DFT results

According to r²SCAN, fcc Pd ((111) biaxial strain, ε = +1.5%) has a DOS within ~0.2 eV of EF of 2.121 states/eV per atom, a mean Fermi velocity ⟨vF⟩ of 2.951 10⁵ m/s, a ħω_p (directional average) of 7.319 eV, an in-plane Drude plasma frequency of 7.123 eV, an ωp ∥ c of 7.697 eV and a ρ × λ (directional average) of 4.390 10⁻¹⁶ Ω m². Measurements on unstrained Pd (Fm-3m) find a plasma energy of 5.46 eV (Drude fit by eye to infrared optical constants) and a plasma energy of 6.5 eV (crystalline, Drude range up to 0.16 eV, damping 0.16 eV, optical).
According to r²SCAN, Si3GeSn2 (space group I-4m2, no. 119) (+3% biaxial (001) strain at constant perpendicular cell length) has a strain energy of 20.62 meV atom⁻¹ and a ⟨σ∥⟩ (tension positive) of 4.176 GPa.
According to rVV10, Ca3BiBrCl2 (space group P4/mmm, no. 123) (remark: without LO-TO splitting) has a highest Γ-point phonon frequency of 256 cm^-1.
According to r²SCAN, Fr3CsBr4I4 (space group Amm2, no. 38) has a V/N of 51.5 Å3/atom.
According to r2SCAN+rVV10, the thallium tin iodide TlSnI3 (space group R-3, no. 148) has a computed Eg (direct) of 2.112 eV.
According to r²SCAN, CaMg2Pt2 (space group I4/mmm) has a DOS within ~0.4 eV of EF of 0.319 states/eV per atom.
According to PBEsol, ordered ScSb0.2P0.8 (space group Immm, no. 71) has a min. optical phonon freq. at Γ (imag. as negative) of 76.35 cm^-1.
At the PET-MAD-S 1.6 (machine-learned potential) level, ScNi4Au (space group F-43m) (+2.4% uniaxial strain along [111]) shows a V/N of 13.0 Å3/atom.